Computed values

K4Ti2(PO4)F9 (P21/c) was studied in r²SCAN, where its calculated smallest direct gap equals 3.63 eV. NiCoTeO6 (P4_2nm) was studied in r²SCAN+U, where its calculated smallest direct gap equals 0.21 eV and its calculated band-gap energy (incl. SOC) equals 0.09 eV. Within HSE, SrLa7Cu4Sn4O24 (Pm) is found to have a calculated smallest direct gap of 0.50 eV. Within HSE, NaTlHgF6 (P4_2nm) is found to have a calculated smallest direct gap of 3.77 eV, a calculated band-gap energy (incl. SOC) of 3.37 eV and a calculated minimum direct band gap with spin-orbit coupling of 3.62 eV. Bi2OS2 (P4/nmm) was studied in HSE, where its calculated smallest direct gap equals 1.28 eV, its calculated band-gap energy (incl. SOC) equals 0.65 eV and its calculated minimum direct band gap with spin-orbit coupling equals 0.65 eV. As measured, Bi2OS2 (P4/nmm) has a band gap of 0.99 eV (tetragonal layered, CeOBiS2 type, powder, diffuse reflectance) and an optical gap of 0.99 eV (from a Tauc plot that assumes a direct transition, at an unstated temperature, by diffuse reflectance, on a powder). Within HSE, Hg3UTe2Cl6 (P2_1/c) is found to have a calculated smallest direct gap of 3.16 eV. Within HSE, Ba3ScP3 (Pnma) is found to have a calculated smallest direct gap of 1.73 eV and a calculated band-gap energy (incl. SOC) of 1.68 eV. Within HSE, GdTmAg2Te4 (Cmm2) (remark: 4f levels left out) is found to have a calculated smallest direct gap of 1.42 eV. Within HSE, Rb2KPuF6 (C2/m) is found to have a calculated smallest direct gap of 3.40 eV. FrY(CO3)2 (C2/c) was studied in HSE, where its calculated smallest direct gap equals 6.03 eV, its calculated band-gap energy (incl. SOC) equals 6.01 eV and its calculated minimum direct band gap with spin-orbit coupling equals 6.01 eV. Within HSE, Sr3CaNp2N6 (C2/m) is found to have a calculated smallest direct gap of 1.93 eV. Within HSE, SrZnSbBr (R-3m) is found to have a calculated smallest direct gap of 0.69 eV, a calculated band-gap energy (incl. SOC) of 0.46 eV and a calculated minimum direct band gap with spin-orbit coupling of 0.46 eV. Within HSE, CsRbBi (R3m) is found to have a calculated smallest direct gap of 0.65 eV and a calculated band-gap energy (incl. SOC) of 0.00 eV. TlSn2VF8 (P-1) was studied in HSE, where its calculated smallest direct gap equals 3.29 eV and its calculated band-gap energy (incl. SOC) equals 3.19 eV. YVO3 (Imma) was studied in HSE, where its calculated smallest direct gap equals 2.71 eV. Measurements on YVO3 (orthorhombic perovskite, G-type spin and C-type orbital order, Pnma) find a band gap of 1.5 eV (single crystal, 10 K, reflectivity with Kramers-Kronig analysis). TlP2IO8 (C2/m) was studied in HSE, where its calculated smallest direct gap equals 3.61 eV, its calculated band-gap energy (incl. SOC) equals 3.25 eV and its calculated minimum direct band gap with spin-orbit coupling equals 3.27 eV.